Formula  Symmetry  Case  Theory  Remark  Result  lab value
ordered Hf$_{0.6}$Zr$_{0.4}$S$_{1.8}$Se$_{0.2}$  P3m1, no. 156  point defect Va$_\text{Zr}^{0}$ (site 2 of 2), 45-atom cell  r²SCAN+D3(BJ)  -  calculated largest energy gap near the Fermi level 0.800 eV; calculated gap between the highest occupied and lowest unoccupied levels 0.800 eV  -
MgS$_{4}$Se$_{2}$Zn$_{5}$  P3m1, no. 156  -  RS-DDH  -  calculated largest energy gap near the Fermi level 2.941 eV; calculated gap between the highest occupied and lowest unoccupied levels 2.941 eV  -
GeO$_{8}$TiZr$_{2}$  C2/m, no. 12  -  r2SCAN  -  calculated largest energy gap near the Fermi level 1.959 eV; calculated gap between the highest occupied and lowest unoccupied levels 1.959 eV  -
Mg$_{5}$O$_{6}$Zn  R3, no. 146  point defect In$_\text{Mg}$ (site 3 of 3), 1 in 20  HSE06  -  calculated largest energy gap near the Fermi level 3.913 eV; calculated gap between the highest occupied and lowest unoccupied levels 0.000 eV  -
4H-CSi  -  point defect Fe$_\text{Si}$ (site 2 of 2), 1 in 16  r2SCAN  -  calculated largest energy gap near the Fermi level 0.783 eV; calculated gap between the highest occupied and lowest unoccupied levels 0.783 eV  undoped CSi (4H, P63mc): band gap = 3.26 eV (300 K)
gamma-Y2Si2O7  P21/c  -  r²SCAN+D3(BJ)  -  calculated largest energy gap near the Fermi level 5.624 eV; calculated gap between the highest occupied and lowest unoccupied levels 5.624 eV  -
Ca$_{2}$MgO$_{3}$  P$\bar{3}$m1, no. 164  -  evGW0@PBEsol  -  calculated largest energy gap near the Fermi level 6.392 eV; calculated gap between the highest occupied and lowest unoccupied levels 6.392 eV  -
B-Nb$_{2}$O$_{5}$  -  point defect Se$_\text{Nb}$, 1 in 8  HSE06  -  calculated largest energy gap near the Fermi level 2.051 eV; calculated gap between the highest occupied and lowest unoccupied levels 1.325 eV; total spin magnetic moment of the cell 1 Bohr magnetons; largest local spin magnetic moment μ$_{spin}$ 0.159 Bohr magnetons  undoped Nb2O5 (U3O8 type): band gap = 3.3 eV
Lu$_{2}$O$_{7}$SeV$_{2}$  P1, no. 1  middle pair  HSE06  -  calculated largest energy gap near the Fermi level 2.467 eV; calculated gap between the highest occupied and lowest unoccupied levels 2.467 eV; pair interaction energy E$_{int}$ (negative values indicate attraction) -1.617 eV  -
Ba3AlN3  P63/m  Sn substituting for Al, 1 in 6  HSE06  -  calculated largest energy gap near the Fermi level 0.896 eV; calculated gap between the highest occupied and lowest unoccupied levels 0.000 eV  -
ordered AlTeBr$_{0.5}$I$_{0.5}$  Cm, no. 8  -  LDA  -  calculated largest energy gap near the Fermi level 1.680 eV; calculated gap between the highest occupied and lowest unoccupied levels 1.680 eV  -
MgZn2O3  P-3m1  neutral Mg vacancy, 48-atom cell  PBE0  doubtful: the moment doesn't fit the electron count, so bands are partly filled on this k-mesh  calculated largest energy gap near the Fermi level 2.874 eV; calculated gap between the highest occupied and lowest unoccupied levels 0.000 eV; total spin magnetic moment of the cell 1.5 Bohr magnetons; largest local spin magnetic moment μ$_{spin}$ 0.221 Bohr magnetons  MgZn2O3 (alloy, P63mc): band gap = 3.99 eV (film, optical transmission)
O$_{7}$Sr$_{2}$Ta$_{2}$  Cmcm, no. 63  point defect As$_\text{O}$ (site 4 of 5), 1 in 28  HSE06  doubtful  calculated largest energy gap near the Fermi level 1.563 eV  undoped O7Sr2Ta2 (Cmcm): band gap = 4.55 eV (powder)
BeS$_{2}$Zn  P$\bar{4}$m2, no. 115  point defect Te$_\text{S}$, 1 in 16  DD-PBE0  -  calculated largest energy gap near the Fermi level 3.822 eV; calculated gap between the highest occupied and lowest unoccupied levels 3.822 eV  -
chalcopyrite CuAlSe2  I-42d  -  MN12-SX  -  calculated largest energy gap near the Fermi level 2.418 eV; calculated gap between the highest occupied and lowest unoccupied levels 2.418 eV  band gap = 2.7 eV
MgO$_{3}$Sn$_{2}$  Pmmn, no. 59  -  LDA  -  calculated largest energy gap near the Fermi level 0.877 eV; calculated gap between the highest occupied and lowest unoccupied levels 0.877 eV  -
Ru$_{3}$Si$_{2}$Ta$_{2}$  R3m, no. 160  point defect Pd$_\text{Ru}$ (site 1 of 3), 1 in 12  HSE06  -  calculated largest energy gap near the Fermi level 0.788 eV; calculated gap between the highest occupied and lowest unoccupied levels 0.000 eV  -
FrAuSe  Cmcm  neutral Au vacancy, 24-atom cell  LDA  doubtful: the moment doesn't fit the electron count, so bands are partly filled on this k-mesh  calculated largest energy gap near the Fermi level 1.435 eV; calculated gap between the highest occupied and lowest unoccupied levels 0.000 eV  -
tetragonal Cs2Sr2AsBi  P4mm  -  evGW0@r²SCAN  -  calculated largest energy gap near the Fermi level 1.673 eV; calculated gap between the highest occupied and lowest unoccupied levels 1.673 eV  -
HgSe$_{6}$Zn$_{5}$  P1, no. 1  -  AK13  -  calculated largest energy gap near the Fermi level 1.862 eV; calculated gap between the highest occupied and lowest unoccupied levels 1.862 eV  -
ordered In$_{0.25}$Al$_{0.75}$As$_{0.75}$Sb$_{0.25}$  Pm, no. 6  point defect Zn$_\text{Al}$ (next to 4 As), 1 in 12  r2SCAN  -  calculated largest energy gap near the Fermi level 1.185 eV; calculated gap between the highest occupied and lowest unoccupied levels 0.000 eV  -
monoclinic NaO2Br  P2_1/c  -  r²SCAN50  -  calculated largest energy gap near the Fermi level 7.046 eV; calculated gap between the highest occupied and lowest unoccupied levels 7.046 eV  -
Ca$_{2}$O$_{4}$Sn  Pbam, no. 55  point defect Be$_\text{Sn}$, 1 in 4  HISS  -  calculated largest energy gap near the Fermi level 2.894 eV; calculated gap between the highest occupied and lowest unoccupied levels 2.894 eV; total spin magnetic moment of the cell 2 Bohr magnetons; largest local spin magnetic moment μ$_{spin}$ 0.845 Bohr magnetons  undoped Ca2O4Sn (Pbam): band gap = 5.05 eV
betaII-FeLi$_{2}$O$_{4}$Si  -  point defect Cr$_\text{Fe}$, 1 in 4  HSE06  -  calculated largest energy gap near the Fermi level 3.274 eV; calculated gap between the highest occupied and lowest unoccupied levels 3.274 eV; total spin magnetic moment of the cell 16 Bohr magnetons; largest local spin magnetic moment μ$_{spin}$ 3.650 Bohr magnetons  -
benitoite-type BaO$_{9}$Si$_{4}$  -  point defect Au$_\text{Si}$ (6-fold site), 1 in 8  PBEsol  -  calculated largest energy gap near the Fermi level 2.221 eV; calculated gap between the highest occupied and lowest unoccupied levels 0.574 eV  -
K$_{2}$S$_{4}$SbY  P2/m, no. 10  point defect Sb$_\text{S}^{0}$ (next to 2 Sb and 1 Y), 32-atom cell  r2SCAN  -  calculated largest energy gap near the Fermi level 1.762 eV; calculated gap between the highest occupied and lowest unoccupied levels 0.000 eV  -
Ge  P4$_{3}$2$_{1}$2, no. 96  -  GFN1-xTB (tight binding)  -  calculated largest energy gap near the Fermi level 0.789 eV; calculated gap between the highest occupied and lowest unoccupied levels 0.789 eV  -
AuCdKSe$_{2}$  P$\bar{1}$, no. 2  point defect Ca$_\text{K}$, 1 in 6  HSE06  -  calculated largest energy gap near the Fermi level 1.879 eV; calculated gap between the highest occupied and lowest unoccupied levels 0.000 eV  -
Hf2SSe3  P3m1  -  LDA  -  calculated largest energy gap near the Fermi level 0.277 eV; calculated gap between the highest occupied and lowest unoccupied levels 0.277 eV  Hf2SSe3 (alloy, P-3m1): band gap = 1.35 eV (300 K, optical absorption edge)
KO$_{3}$Ta  R$\bar{3}$, no. 148  point defect Li$_\text{i}^{0}$, 40-atom cell  N12  -  calculated largest energy gap near the Fermi level 4.066 eV; calculated gap between the highest occupied and lowest unoccupied levels 0.000 eV  undoped KO3Ta (perovskite, Pm-3m): band gap = 3.6 eV
O$_{2}$Si  P1, no. 1  point defect Nb$_\text{Si}$ (site 2 of 4), 5% Nb  r2SCAN  -  calculated largest energy gap near the Fermi level 3.847 eV; calculated gap between the highest occupied and lowest unoccupied levels 1.534 eV  undoped O2Si (quartz, P3121): band gap = 9.0 eV (approximate)
Cl$_{2}$H$_{8}$MnN$_{4}$  C2/m, no. 12  point defect Va$_\text{Cl}^{0}$, 45-atom cell  r2SCAN  -  calculated largest energy gap near the Fermi level 1.476 eV; calculated gap between the highest occupied and lowest unoccupied levels 0.702 eV  -